{"compound": "Zn3SSeTe", "space_group": "P3m1", "method": "MACE-MPA-0 (machine-learned potential)", "bulk modulus B_0 [GPa]": 50}
{"compound": "AgGaTe2", "space_group": "I-42d", "method": "PBEsol", "V/N [Å³/atom]": 30, "measured": "volume 29.51 Å³/atom (diffraction)"}
{"compound": "Co2Si", "space_group": "Pnma", "system": "Fe substituting for Co (site 1 of 2), 1 in 16", "method": "PBEsol", "density of electronic states g(E) within roughly 0.4 eV on either side of the Fermi level [states/eV per atom]": 1.019, "spin polarization around the Fermi energy [%]": -2.06, "total spin magnetic moment of the cell [Bohr magnetons]": 1.913, "largest on-site spin moment [Bohr magnetons]": 0.230}
{"compound": "SnGe3I8", "space_group": "R-3m", "system": "sheet, 2 layers", "method": "rVV10", "EA [eV]": 4.1}
{"compound": "AlBP2(010) surface", "space_group": "Cm", "system": "6.6 Å thick film", "method": "r2SCAN", "calculated minimum direct band gap [eV]": 1.087}
{"compound": "ordered Ga0.5Al0.5Sb(11-20) surface", "space_group": "P3m1", "system": "6.5 Å thick film", "method": "PBEsol", "calculated electronic band gap [eV]": 0.4}
{"compound": "ordered Ge0.5Si2.5N4", "space_group": "I-4", "system": "bismuth replacing silicon (BiSi) (site 2 of 2), substituted fraction x = 1/20", "method": "r2SCAN", "total spin magnetic moment of the cell [Bohr magnetons]": 1, "largest on-site spin moment [Bohr magnetons]": 0.145}
{"compound": "BiTeI", "space_group": "P63mc", "system": "sheet, 2 layers", "method": "LDA", "calculated electronic band gap [eV]": 1.1, "measured": "bulk BiTeI (P3m1): optical gap 0.39 eV (295 K, absorption)"}
{"compound": "BiScSe2Te", "space_group": "R3m", "system": "sheet, 1-layer", "method": "optB88-vdW", "calculated electronic band gap [eV]": 0.9}
{"compound": "In2Mg(010) surface", "space_group": "C2/m", "system": "4.3 Å thick film", "method": "r2SCAN+D3(BJ)", "remark": "doubtful: it includes the strain energy of another functional's geometry", "surface energy γ [J/m²]": 0.8}
{"compound": "GaMn3(0001) surface", "space_group": "P6_3/mmc", "system": "6.1 Å thick film", "method": "LDA", "density of electronic states g(E) within roughly 0.2 eV on either side of the Fermi level [states/eV per atom]": 1.396, "spin polarization around the Fermi energy [%]": 15.27, "largest on-site spin moment [Bohr magnetons]": 0.285}
{"compound": "pyrophanite (manganese(II) titanate)", "system": "neutral manganese on the titanium site (MnTi), supercell of 40 atoms", "method": "revTPSS", "total spin magnetic moment of the cell [Bohr magnetons]": 3, "largest on-site spin moment [Bohr magnetons]": 4.317}
{"compound": "CoNi(11-20) surface", "space_group": "R-3m", "system": "4.9 Å thick film", "method": "LDA", "remark": "doubtful", "spin polarization around the Fermi energy [%]": -76.71}
{"compound": "In3La(111) surface", "space_group": "Pm-3m", "system": "5.4 Å thick film", "method": "PBEsol", "average nearest-neighbor distance ⟨d_NN⟩ [Å]": 3.035, "slab thickness between the outermost nuclei [Å]": 2.736, "shortest nearest-neighbor distance [Å]": 2.988}
{"compound": "Pb2SeTe", "space_group": "Cm", "method": "r2SCAN", "V/N [Å³/atom]": 32}
{"compound": "Bi4S6Sb4Se3Te3", "space_group": "Pm", "method": "PBE+D3(BJ)", "remark": "doubtful: the gap is so narrow that the bands may be inverted", "hole effective mass (harmonic mean over directions) [m_0]": 0.819}